Computed values

| Crystal | Space group | System | Functional | Calculated bandgap [eV] | measured |
|---|---|---|---|---|---|
| Cs2NaCrF6 | Fm-3m | (110) surface, 6.1 Å film | HSEsol | 5.02 | - |
| manganese(II) orthogermanate | - | (010) thin film, thickness ≈ 14 Å, Co substituted for the outermost Mn | DFT (r2SCAN) | 0.50 | - |
| PtSSe | P-3m1 | - | r²SCAN+rVV10 | 0.24 | - |
| CsKH2Br4 | I422 | - | hybrid DFT (HSE06) | 5.49 | - |
| Sr2AuIn3 | Cm | (010) surface, 9.7 Å film | r²SCAN+SOC | 0.00 | - |
| CaMg2Cu4 | I4/mmm | (1 0 0) facet, film thickness 16.4 Å | hybrid DFT (HSE06) | 0.00 | - |
| TaWSiC3 | Cm | - | hybrid DFT (HSE06) | 0.00 | - |
| LaTeSe2O | P4/nmm | (101) surface, 7.9 Å film | DFT (r2SCAN) | 0.29 | - |
| Ta3VW4 | P4/mmm | (1 1 0) facet, film thickness 6.7 Å | hybrid DFT (HSE06) | 0.00 | - |
| Mg2ScSn3 | - | (100) film, about 9 Å thick ({110} on the underlying tetragonal axes), with Cd for the outermost Mg | HISS | 0.00 | - |
| Ru4CuAl5 | P4/mmm | (1 1 0) facet, film thickness 8.5 Å | DFT (r2SCAN) | 0.00 | - |
| LaCuGa3 | Fmm2 | - | r²SCAN+D3(BJ)-ATM+SOC | 0.00 | LaCuGa3 (I4mm): band gap = 0 eV (a metal, no gap) |
| ScTi7Mo2Al6 | C2 | - | hybrid DFT (HSE06) | 0.00 | - |
| Li2IrSi3 | P6_3/mmc | - | vdW-DF2 | 0.00 | Li2IrSi3 (phase not stated): band gap = 0 eV (a metal, no gap) |
| Nb4B2SnAs | P-6m2 | - | DFT-PBEsol | 0.00 | - |
| IrSbP | P2_1/c | (0 1 0) facet, film thickness 9.3 Å | sX-LDA | 0.00 | - |
| Sc6Ru5Co | Immm | - | hybrid DFT (HSE06) | 0.00 | - |
| In6AlGa3P10 | Pm | - | hybrid DFT (HSE06) | 1.59 | - |
| Li2PtAl | F-43m | (1 1 0) facet, film thickness 10.6 Å | hybrid DFT (HSE06) | 0.00 | - |
| HfAuAg | P4/mmm | (1 1 0) facet, film thickness 5.0 Å | hybrid DFT (HSE06) | 0.00 | - |
| Ag2CdSnTe2SSe | P1 | - | hybrid DFT (HSE06) | 0.82 | - |
| CoNi | - | (001) thin film, approximately 8 Å in thickness, {10-11}-oriented with respect to the parent hexagonal axes | DFT (r2SCAN) | 0.00 | - |
| CoNi4Cu3 | P3m1 | (11-20) surface, 4.9 Å film | SOGGA | 0.00 | - |
| Sr8Ca | I4/mmm | (0 0 1) facet, film thickness 5.9 Å | hybrid DFT (HSE06) | 0.00 | - |